First-principles data

* Ba2OTe in P4/nmm: HSEsol total magnetic moment per atom 0.00 μB/atom
* CoPd2F9 in No. 147: DFT (r2SCAN) density 4.98 g/cm³, decomposition energy (negative if stable) 1 meV per atom, energy of cohesion 3.44 eV atom⁻¹
* CuZn2AlSe4 in No. 121: DD-r2SCANH with spin-orbit coupling calculated band-gap energy 2.51 eV
* TaSiAs in No. 129: DFT (r2SCAN) density 9.78 g/cm³, decomposition energy (negative if stable) -50 meV per atom, energy of cohesion 5.68 eV atom⁻¹, Fermi-level density of states 0.24 per eV per atom
* Ruddlesden-Popper Ba2SnO4 in No. 139: r2SCANh high-frequency dielectric constant 3.83, minimum optical phonon frequency at q = 0 92 cm^-1, ω_max(Γ) with LO–TO splitting 677 cm^-1
* double perovskite Sr2ScSbO6 (001) in No. 14: r2SCAN+rVV10 surface energy σ 1.51 J m-2
* AgCuAl2S4 in I-42m: DFT (r2SCAN) formation enthalpy -0.90 eV atom⁻¹
* CuCo4InTe8 in F-43m: Boltzmann equation in the hybrid HSE06 (remark: k-mesh untested) lattice thermal conductivity anisotropy ratio κ_max/κ_min at 300 K (BTE, HSE06) 1.00, lowest principal lattice thermal conductivity (LTC) at 300 K from an HSE06 phonon BTE calculation 6.62 W/(m K), κl,avg (HSE06, T = 300 K) 6.62 W/(m K)
* TbBiO3 in No. 161: hybrid DFT (HSE06) density 8.32 g/cm³, decomposition energy (negative if stable) 72 meV per atom
* MnVSbO6 in No. 60: r2SCAN+U V/N 11.0 Å³/atom [expt.: volume 11.01 Å³/atom (diffraction)]
* weberite-type Y3TaO7 in No. 20: DFT (r2SCAN) high-frequency dielectric constant 4.19, minimum optical phonon frequency at q = 0 86 cm^-1, ω_max(Γ) with LO–TO splitting 894 cm^-1, average frequency ω_avg of the polar lattice vibrations 201 cm^-1
* In7AlP8 in No. 216: hybrid DFT (HSE06) bandgap calculated with spin–orbit coupling (SOC) 1.67 eV